First-principles data

At the GGA-PBE level, FeCo9 (P-6m2, hexagonal) (at 4.5 GPa) shows a net magnetic moment μ of 1.64 μB/atom.
At the revPBE+D3(BJ) level, InAlPAs (Pmm2, orthorhombic) shows a formation enthalpy of -0.27 eV per atom.
At the GGA-PBEsol level, cubic SnTe shows a volume per atom of 31.1 Å³ per atom. As measured, it has a volume of 31.55 Å³/atom (diffraction).
According to GGA-PBEsol, HfC (P63/mmc, hexagonal) has a density of states within about 0.2 eV of the Fermi energy of 0.092 states/eV per atom.
At the LAK level, Pt3PdGeSi3 (Pm, monoclinic) (+2% [100] uniaxial strain) shows a density of states within about 0.2 eV of the Fermi energy of 0.224 states/eV per atom.
According to DFT-LDA, RuNi2Si6 (P-3m1, trigonal) (remark: doubtful: it includes the strain energy of another functional's geometry) has a formation enthalpy of -0.43 eV per atom.
At the r²SCAN+rVV10 level, Pb2ZrGeO6 (Amm2, orthorhombic) shows a formation enthalpy of -2.19 eV per atom.
According to rSCAN, TiW (R3, rhombohedral) has a density of states within about 0.2 eV of the Fermi energy of 0.799 states/eV per atom.
According to HSE, a free-standing 2D crystal of ordered SnS0.5Se0.5 (remark: doubtful: the k-points may have missed a band edge, or a crossing of bands) has a computed band gap of 1.56 eV.
At the GGA-PBEsol level, a free-standing 2D crystal of Ge2Bi3SbTe8 (-1.5% in-plane biaxial strain) shows a ⟨dNN⟩ of 2.969 Å, a thickness d from the bottommost to the topmost atom of 11.08 Å, a minimum first-shell distance around Bi of 3.012 Å and a distance from Bi to its farthest first-shell neighbor of 3.235 Å.
At the r²SCAN level, zinc-blende HgSe (F-43m, cubic) shows a volume per atom of 29.7 Å³ per atom. Experiment gives it a volume of 28.07 Å³/atom (diffraction).
At the GGA-PBE level, Ga5AlP3Sb3 (P3m1, trigonal) shows a volume per atom of 25.2 Å³ per atom.